With DFT (r2SCAN), we obtain for BaPb3Se4 (Cmmm) a cell volume per atom of 31.3 Å3/atom. With DFT (PBEsol), we obtain for HfNi4Cu (F-43m) a cell volume per atom of 12.1 Å3/atom. With vdW-DF3-opt1, we obtain for Cr4Mg (I4/m) a cell volume per atom of 12.3 Å3/atom. Calculations on Cs2PdC2 (P-3m1) with DFT (PBEsol) yield a cell volume per atom of 28.2 Å3/atom. In the lab, it shows a volume of 29.02 Å³/atom (diffraction). With PET-OMAD-S (machine-learned potential), we obtain for Ag2O3 (Fdd2) a cell volume per atom of 12.3 Å3/atom. Experimentally, it has a volume of 12.36 Å³/atom (diffraction). With DFT (r2SCAN), we obtain for HgZn3Se4 (Amm2) a cell volume per atom of 24.3 Å3/atom. With hybrid DFT (HSE06), we obtain for Cd3PClI2 (Pm) a cell volume per atom of 34.8 Å3/atom. With DFT (LDA), we obtain for ZrLiAg (P4/nmm) a cell volume per atom of 17.4 Å3/atom. Calculations on La2CuNi2 (Immm) with DFT (r2SCAN) yield a cell volume per atom of 19.6 Å3/atom. With DFT (r2SCAN), we obtain for Ti3Ru (Immm) a cell volume per atom of 15.7 Å3/atom. Calculations on VPbO2 (R-3m) (+2% uniaxial strain along [11-20]) with hybrid DFT (HSE06) yield a cell volume per atom of 14.4 Å3/atom. Calculations on Cs2HgClBr3 (Immm) (+0.5% biaxial strain in the (100) plane) with PET-OMAD-S (machine-learned potential) yield a cell volume per atom of 37.5 Å3/atom. With r2SCAN+D3(BJ), we obtain for KNaLiVTe4 (I-4) a cell volume per atom of 33.3 Å3/atom. With HSE06+D3(BJ), we obtain for Bi2Sb2S3Te3 (R-3m) a cell volume per atom of 27.4 Å3/atom. With DFT (PBEsol), we obtain for Mg2SnO4 (C2/m) a cell volume per atom of 12.7 Å3/atom. Calculations on CsRb2Au3P2 (R-3m) with DFT (PBEsol) yield a cell volume per atom of 28.7 Å3/atom. Calculations on HfHgS2 (R-3m) with DFT (PBEsol) yield a cell volume per atom of 25.4 Å3/atom. Calculations on LiCa2SbO (P4/mmm) with DFT (LDA) yield a cell volume per atom of 18.7 Å3/atom. With BEEF-vdW, we obtain for FrRhF6 (R-3) a cell volume per atom of 19.9 Å3/atom. Calculations on SnSi2 (P3m1) with DFT (r2SCAN) yield a cell volume per atom of 24.7 Å3/atom. With DFT (LDA), we obtain for In5GaAs2P2Sb2 (C2) a cell volume per atom of 27.6 Å3/atom. Calculations on Sb2O3 (P21/c) with DFT (LDA) yield a cell volume per atom of 15.2 Å3/atom. As measured, Sb2O3 (Fd-3m) has a volume of 17.17 Å³/atom (diffraction). With DFT (r2SCAN), we obtain for Mo4Pt3Cu (Cmm2) a cell volume per atom of 14.8 Å3/atom. Calculations on Ba2SeTe (R-3m) with PET-OMAD-S (machine-learned potential) yield a cell volume per atom of 38.4 Å3/atom.